Simulation summary

With DFT-LDA, we obtain for lanthanum chromite (LaCrO3) in P63/mmc (remark: doubtful: it includes the strain energy of another functional's geometry) a formation energy of -2.71 eV/atom. Experiment gives LaCrO3 (Pnma) a formation enthalpy of -1536 kJ/mol (298.15 K, from solid-state cell emf measured at 875-1175 K).